Crystal & Symmetry & Case & Functional & Remark & Result & lab value \\
\hline
ordered Ga$_{0.5}$Al$_{0.5}$Sb & C222 & neutral Ga-on-Al antisite defect (Ga$_{\mathrm{Al}}$) (site 1 of 2), supercell of 24 atoms & DD-r2SCANH & - & theoretical largest gap near E$_{F}$ 1.091 eV; theoretical E$_{LUMO}$ − E$_{HOMO}$ 1.091 eV & - \\
HgZn3S4 & Pmn21 & - & DD-r2SCANH & - & theoretical largest gap near E$_{F}$ 2.807 eV; theoretical E$_{LUMO}$ − E$_{HOMO}$ 2.807 eV & - \\
Ag1 Se3 Sr1 Y1 & Cmcm & substitutional S impurity at the Se site (S$_{\mathrm{Se}}$) (5-fold site), 1 out of 18 & AM05 & - & theoretical largest gap near E$_{F}$ 1.378 eV; theoretical E$_{LUMO}$ − E$_{HOMO}$ 1.378 eV & - \\
dimagnesium silicate (Mg$_{2}$SiO$_{4}$) & Cmc2$_{1}$ & substitutional Ru impurity at the Si site (Ru$_{\mathrm{Si}}$), 1 out of 6 & M06 & - & theoretical largest gap near E$_{F}$ 3.687 eV; theoretical E$_{LUMO}$ − E$_{HOMO}$ 3.687 eV; net spin magnetic moment per cell 2 Bohr magnetons & undoped Mg2SiO4 (forsterite, Pnma): band gap = 8.4 eV (single crystal) \\
Ge1 P2 Sr1 & I$\bar{4}$2d & substitutional Na impurity at the Sr site (Na$_{\mathrm{Sr}}$), 1 out of 8 & HSE06 & - & theoretical largest gap near E$_{F}$ 1.322 eV; theoretical E$_{LUMO}$ − E$_{HOMO}$ 0.000 eV & - \\
Ba2 Bi1 Nb1 O6 & R3 & neutral interstitial Ba (Ba$_{\mathrm{i}}$), supercell of 30 atoms & SCAN+rVV10 & - & theoretical largest gap near E$_{F}$ 2.249 eV; theoretical E$_{LUMO}$ − E$_{HOMO}$ 0.227 eV & Ba2 Bi1 Nb1 O6 (double perovskite, R-3): band gap = 2.8 eV (film, 300 K, UV-vis-NIR absorption) \\
Al6 C3 N2 & R$\bar{3}$m & substitutional Te impurity at the N site (Te$_{\mathrm{N}}$), 1 out of 8 & HISS & - & theoretical largest gap near E$_{F}$ 0.806 eV; theoretical E$_{LUMO}$ − E$_{HOMO}$ 0.000 eV & - \\
lithium manganese(II) phosphate (LiMnPO$_{4}$) & Cmcm & neutral P-site vacancy (V$_{\mathrm{P}}$), supercell of 28 atoms & mBEEF & not the ground state & theoretical largest gap near E$_{F}$ 0.958 eV; theoretical E$_{LUMO}$ − E$_{HOMO}$ 0.040 eV & - \\
barium magnesium tetrafluoride (BaMgF$_{4}$) & Cmc2$_{1}$ & substitutional Cl impurity at the F site (Cl$_{\mathrm{F}}$) (site 3 of 4), x_Cl = 12.5% & PBEsol & - & theoretical largest gap near E$_{F}$ 5.947 eV; theoretical E$_{LUMO}$ − E$_{HOMO}$ 5.947 eV & undoped BaMgF4 (Cmc21): optical gap = 9.5 eV (absorption onset from transmission and excitation spectra) \\
Al1 Hf1 Nb1 O6 & P4$_{2}$nm & substitutional N impurity at the O site (N$_{\mathrm{O}}$) (site 1 of 3), x_N = 8.33% & M06-SX & - & theoretical largest gap near E$_{F}$ 3.102 eV; theoretical E$_{LUMO}$ − E$_{HOMO}$ 3.102 eV; net spin magnetic moment per cell 1 Bohr magnetons; maximum spin magnetic moment on a single atom 0.593 Bohr magnetons & - \\
ordered Mg$_{0.25}$Cd$_{0.75}$S$_{0.75}$Se$_{0.25}$ & P1 & - & HSE06 & - & theoretical largest gap near E$_{F}$ 2.211 eV; theoretical E$_{LUMO}$ − E$_{HOMO}$ 2.211 eV & - \\
MgCdZn4O6 & P3 & neutral Cd-on-Zn antisite (site 2 of 2), 36-atom cell & AM05 & - & theoretical largest gap near E$_{F}$ 0.900 eV; theoretical E$_{LUMO}$ − E$_{HOMO}$ 0.900 eV & - \\
ordered Sc$_{0.5}$Al$_{0.5}$N & P3m1 & substitutional In impurity at the Al site (In$_{\mathrm{Al}}$) (site 1 of 2), 1 out of 8 & HSE06 & - & theoretical largest gap near E$_{F}$ 4.428 eV; theoretical E$_{LUMO}$ − E$_{HOMO}$ 4.428 eV & - \\
O6 Sb2 U1 & C2/m & - & DD-r2SCANH & - & theoretical largest gap near E$_{F}$ 2.926 eV; theoretical E$_{LUMO}$ − E$_{HOMO}$ 2.926 eV & - \\
C4 F2 O2 Tl1 & P$\bar{1}$ & - & PBEsol & - & theoretical largest gap near E$_{F}$ 2.901 eV; theoretical E$_{LUMO}$ − E$_{HOMO}$ 2.901 eV & - \\
Cr2 Ga1 O8 Rb1 & C2/m & substitutional vanadium impurity at the Cr site, 1 out of 6 & HSE06 & - & theoretical largest gap near E$_{F}$ 2.002 eV; theoretical E$_{LUMO}$ − E$_{HOMO}$ 2.002 eV; net spin magnetic moment per cell 1 Bohr magnetons; maximum spin magnetic moment on a single atom 0.759 Bohr magnetons & - \\
ordered Hf$_{0.25}$Zr$_{0.5}$Ti$_{0.25}$O$_{2}$ & C2/m & substitutional H impurity at the O site (H$_{\mathrm{O}}$) (next to 1 Hf and 2 Zr), 1 out of 24 & PBEsol & doubtful: the cell isn't fully relaxed & theoretical largest gap near E$_{F}$ 2.780 eV; theoretical E$_{LUMO}$ − E$_{HOMO}$ 0.000 eV & - \\
RbHS & R3m & Cs substituting for Rb, 1 in 12 & MVS & - & theoretical largest gap near E$_{F}$ 4.189 eV; theoretical E$_{LUMO}$ − E$_{HOMO}$ 4.189 eV & - \\
ordered Cd$_{0.5}$Zn$_{0.5}$O & R3m & neutral Zn-on-Cd antisite defect (Zn$_{\mathrm{Cd}}$) (site 2 of 2), supercell of 32 atoms & HSE06 & - & theoretical largest gap near E$_{F}$ 1.364 eV; theoretical E$_{LUMO}$ − E$_{HOMO}$ 1.364 eV & - \\
Ge1 Si11 & R3 & substitutional Al impurity at the Ge site (Al$_{\mathrm{Ge}}$), 1 out of 4 & HSE06 & - & theoretical largest gap near E$_{F}$ 0.829 eV; theoretical E$_{LUMO}$ − E$_{HOMO}$ 0.000 eV & - \\
ordered Ge$_{0.6}$Si$_{0.4}$ & I$\bar{4}$m2 & substitutional Bi impurity at the Si site (Bi$_{\mathrm{Si}}$) (site 1 of 2), 1 out of 20 & MS-PBEl & - & theoretical largest gap near E$_{F}$ 0.729 eV; theoretical E$_{LUMO}$ − E$_{HOMO}$ 0.000 eV & Ge0.6Si0.4 (alloy, amorphous): optical gap = 1.41 eV (film, hydrogenated alloy) \\
Ag1 P1 S4 & P$\bar{1}$ & substitutional Ge impurity at the P site (Ge$_{\mathrm{P}}$), 1 out of 6 & DD-PBE0 & - & theoretical largest gap near E$_{F}$ 0.592 eV; net spin magnetic moment per cell 1 Bohr magnetons; maximum spin magnetic moment on a single atom 0.217 Bohr magnetons & - \\
Br6 K1 Na2 Sc1 & R3 & neutral Br-site vacancy (V$_{\mathrm{Br}}$) (next to 1 Sc), supercell of 40 atoms & DD-r2SCANH & - & theoretical largest gap near E$_{F}$ 4.059 eV; theoretical E$_{LUMO}$ − E$_{HOMO}$ 1.891 eV; net spin magnetic moment per cell 1 Bohr magnetons; maximum spin magnetic moment on a single atom 0.815 Bohr magnetons & - \\
ordered TiNiGe$_{0.5}$Si$_{0.5}$ & R3m & substitutional Pt impurity at the Ni site (Pt$_{\mathrm{Ni}}$) (next to 1 Ge, 3 Si and 4 Ti), 1 out of 8 & DD-r2SCANH & - & theoretical largest gap near E$_{F}$ 0.773 eV; theoretical E$_{LUMO}$ − E$_{HOMO}$ 0.773 eV & - \\
germanium(II) iodide (GeI$_{2}$) & P6$_{3}$mc & substitutional Au impurity at the Ge site (Au$_{\mathrm{Ge}}$), 1 out of 8 & r2SCAN+rVV10 & - & theoretical largest gap near E$_{F}$ 1.615 eV; theoretical E$_{LUMO}$ − E$_{HOMO}$ 0.314 eV & undoped GeI2 (P-3m1): band gap = 2.59 eV (optical measurement) \\
P2 S6 Sb1 Tl1 & P2$_{1}$ & - & r2SCAN & - & theoretical largest gap near E$_{F}$ 2.353 eV; theoretical E$_{LUMO}$ − E$_{HOMO}$ 2.353 eV & band gap = 2.34 eV (powder, diffuse reflectance) \\
Hf1 O6 Pb1 Sc2 & R3 & neutral Hf-on-Pb antisite defect (Hf$_{\mathrm{Pb}}$), supercell of 40 atoms & HSE06 & - & theoretical largest gap near E$_{F}$ 3.895 eV; theoretical E$_{LUMO}$ − E$_{HOMO}$ 0.641 eV & - \\
Bi2 Na1 O6 Sc1 & R3 & - & r2SCAN & - & theoretical largest gap near E$_{F}$ 2.168 eV; theoretical E$_{LUMO}$ − E$_{HOMO}$ 1.116 eV & - \\
CsBiO2 & C2/c & - & PBEsol0 & - & theoretical largest gap near E$_{F}$ 4.061 eV; theoretical E$_{LUMO}$ − E$_{HOMO}$ 4.061 eV & - \\
O11 Sr4 Zr4 & P1 & neutral Sr-site vacancy (V$_{\mathrm{Sr}}$) (site 1 of 4), supercell of 38 atoms & HSE06 & - & theoretical largest gap near E$_{F}$ 2.082 eV; theoretical E$_{LUMO}$ − E$_{HOMO}$ 1.086 eV; net spin magnetic moment per cell 2 Bohr magnetons; maximum spin magnetic moment on a single atom 0.048 Bohr magnetons & - \\
Cu2ZnGeS2Se2 & Fmm2 & Ga substituting for Ge, 20% Ga & HSE06 & - & theoretical largest gap near E$_{F}$ 1.167 eV; theoretical E$_{LUMO}$ − E$_{HOMO}$ 0.000 eV & Cu2ZnGeS2Se2 (alloy, I-4): band gap = 1.69 eV (film, external quantum efficiency edge) \\
ordered Mg$_{0.125}$Cd$_{0.125}$Zn$_{0.75}$O & Pm & neutral interstitial Cd (Cd$_{\mathrm{i}}$), supercell of 32 atoms & PBEsol & - & theoretical largest gap near E$_{F}$ 0.258 eV; theoretical E$_{LUMO}$ − E$_{HOMO}$ 0.000 eV & - \\